First-principles data

1. In₃Ga₄AlP₈ [Pm], +4.5% shear strain between [100] and [010]: HSE06@PBE theoretical smallest direct gap 1.707 eV
2. Cs₂YScSe₄ [P3̄m1], +3.6% biaxial strain in the (11-20) plane, other dimensions held: PET-MAD-S 1.6 (machine-learned potential) energy relative to the unstrained cell 22.50 meV/atom, mean in-plane stress, positive in tension 2.933 GPa
3. Ca₂MgAsN [P4/mmm]: DFT-PBEsol (remark: without LO-TO splitting) top optical phonon 547 cm⁻¹
4. EuNiGa6 [P4/mmm]: DFT-r2SCAN (remark: without LO-TO splitting) top optical phonon 262 cm⁻¹
5. HgZnSeTe [Pmn2₁], +1% uniaxial strain along [100], other dimensions held: DFT-r2SCAN energy relative to the unstrained cell 0.591 meV/atom, uniaxial stress, positive in tension 0.723 GPa
6. CaTlO₆I [P312], on the lattice of BaTlO6I: rSCAN theoretical band gap 1.82 eV
7. HgMn3S2Te2 [R3m]: DFT-HSE06 net moment 1.88 μB per atom
8. Ni₃Fe₄ [I4/mmm]: MACE-MPA-0 (machine-learned potential) energy of formation 0.03 eV per atom
9. HfMoW₂O₁₀ [Cm]: MACE-MPA-0 (machine-learned potential) lowest optical phonon at the zone centre (negative if imaginary) 45.55 cm⁻¹
10. simple cubic bismuth: DFT (LDA) density of states within about 0.2 eV of the Fermi level 0.516 states/eV per atom, mean Fermi velocity 17.85 10⁵ m/s
11. RhC4N2H4Br2 [Cmmm]: PBEsol+DMFT largest lasting moment of a d shell in the paramagnet 0.782 μB, largest instantaneous moment of a d shell 1.244 μB
12. WMo₂O₈ [C2/m]: MACE-MPA-0 (machine-learned potential) lowest optical phonon at the zone centre (negative if imaginary) 37.30 cm⁻¹
13. AgMn₂GaTe₄ [I4̄2m], on the lattice of AgCd2GaTe4: DFT-r2SCAN largest spin moment on one atom 4.316 μB
14. TiMoN2 [P4/mmm]: MACE-MPA-0 (machine-learned potential) bulk modulus 280 GPa
15. barium zirconate [I4/mcm]: DFT-HSE06 (remark: doubtful: two programs disagree under PBEsol) shear modulus (Hill average) 97.50 GPa, Young's modulus (Hill average) 243.1 GPa, elastic constant C44 86.67 GPa, Poisson's ratio (Hill average) 0.247, longitudinal speed of sound in a polycrystal 6.821 km/s, transverse speed of sound in a polycrystal 3.954 km/s [observed: BaZrO3 (Pm-3m): shear modulus = 97.2 GPa (polycrystal, 96% dense, 298 K), Young's modulus = 243 GPa, Poisson's ratio = 0.237 (polycrystal, 96% dense, 298 K)]
16. 4H-silver [P6₃/mmc]: DFT-r2SCAN density of states within about 0.2 eV of the Fermi level 0.264 states/eV per atom, mean Fermi velocity 14.40 10⁵ m/s